DFT results

1. SrZrP2O8 (P-3m1): r²SCANh+SOC theoretical band gap 5.24 eV
2. Pt4Ag3 (I4/mmm): DFT (PBEsol) theoretical band gap 0.00 eV
3. AuMn2Zn (I-4m2): DFT (PBEsol) (remark: not the ground state) theoretical band gap 0.00 eV
4. Ba2AgAuO4 (C2/m): B1WC theoretical band gap 2.01 eV
5. CsCl-type PdIn, (111) biaxial strain, ε_∥ = +2%, ε_⊥ = 0: TM theoretical band gap 0.00 eV; vs lab value: unstrained PdIn (B2, Pm-3m): band gap 0 eV (a metal, no gap)
6. fluorite-type AuIn2, +1.5% [110] uniaxial strain, lateral dimensions fixed: PBEsol+SOC theoretical band gap 0.00 eV; vs lab value: unstrained AuIn2 (Fm-3m): band gap 0 eV (a metal, no gap)
7. GeSi4 (I-4m2): hybrid DFT (HSE06) theoretical band gap 1.06 eV; vs lab value: Si0.8Ge0.2 (alloy, amorphous): optical gap 1.62 eV (film, hydrogenated (a-Si1-xGex:H), glow discharge)
8. ZnV2O6 (C2), +3.6% shear strain between [010] and [001]: DFT (PBEsol) theoretical band gap 2.54 eV; vs lab value: unstrained ZnV2O6 (C2/m): band gap 2.09 eV (powder, diffuse reflectance)
9. Mg3Pb2HgS6 (P3m1), same cell size and shape as Mg3Cd2HgS6: TASK theoretical band gap 1.49 eV
10. Ca2VO3 (Immm), +1.6% axial strain in the [010] direction: r²SCAN+D3(BJ) theoretical band gap 2.14 eV
11. IrRu (Pmmn): PBEsol+DMFT theoretical band gap 0.00 eV
12. MgCoGe (P4/nmm), (001) biaxial strain, ε_∥ = +1.5%, ε_⊥ = 0: optPBE-vdW theoretical band gap 0.00 eV